Simulation summary

When unstrained Cu3PSe4 (Pmn21) is measured, the band gap is 1.35 eV (optical band gap). When enargite-type Cu3PSe4 ((001) plane strained biaxially by -2%) is calculated with DFT-PBEsol (remark: doubtful: the gap is so narrow that the bands may be crossed or inverted), the calculated band gap is 0.09 eV.
When TaNbPt4 [P-3m1] is calculated with DFT-HSE06, the formation energy is -0.30 eV/atom.
When TiMo2Ni [R-3m] is calculated with optB88-vdW, the density of states within about 0.2 eV of the Fermi level is 1.318 states/eV per atom and the mean Fermi velocity is 2.709 10⁵ m/s.
We ran SevenNet-0 (machine-learned potential) on Mo3PtNi2 [Cmmm] (remark: doubtful: it relaxed to a cell whose proportions differ from the given one's by over 8%) and found that its volume is 13.8 Å³/atom.
When the Cu-Cd-Pb-Bi compound Cu4Cd3PbBi4 [P-43m] is calculated with DFT-PBEsol, the volume is 22.8 Å³/atom.
When nickel aluminum selenide (Ni5AlSe2) [I4/mmm] ((001) plane strained biaxially by +1.5%) is calculated with rev-vdW-DF2, the reflectance at 589 nm is 61.21 %, the refractive index at 589 nm is 2.555, the extinction coefficient at 589 nm is 3.703, the refractive index at 193 nm is 1.694 and the extinction coefficient at 193 nm is 1.607.
When Sn3VSe3Te5 [P3m1] is calculated with r2SCAN+rVV10, the net magnetic moment is 0.16 μB/atom.
When the Co-Ni compound Co3Ni [P-6m2] is calculated with DFT (LDA), the net magnetic moment is 1.30 μB/atom.
When Z-phase TaCrN [P4/nmm] is calculated with LAK, the formation energy is -0.66 eV/atom.
Experimentally, PbO (P4/nmm) has a smallest direct gap of 2.84 eV (300 K, optical absorption). When lead oxide (PbO) [F-43m] is calculated with optB88-vdW, the calculated smallest direct gap is 0.682 eV.
We ran DFT-r2SCAN on indium aluminum tungsten oxide (InAlWO6) [P-31c] and found that its volume is 11.0 Å³/atom.
When the W-Mo compound WMo3 [Fm-3m] (under an applied pressure of 5 GPa) is calculated with DFT-r2SCAN, the longitudinal speed of sound in a polycrystal is 6.284 km/s, the transverse speed of sound in a polycrystal is 3.397 km/s and the elastic Debye temperature is 453.2 K.
When Ta4IrCu3 [Pmmm] is calculated with optB86b-vdW, the density of states within about 0.2 eV of the Fermi level is 0.756 states/eV per atom.
When POF [P21] ([001] axis strained uniaxially by +1.2%) is calculated with DFT (LDA) (remark: doubtful), the hole mass (harmonic mean over directions) is 1.224 m_e.
We ran DFT-HSE06 on MgCaSTe [Amm2] and found that its calculated smallest direct gap is 2.028 eV.
In experiments on USi3 (Pm-3m), the volume is 16.44 Å³/atom (diffraction). When uranium silicide (USi3) [Pm-3m] is calculated with LDA+SOC, the volume is 15.6 Å³/atom.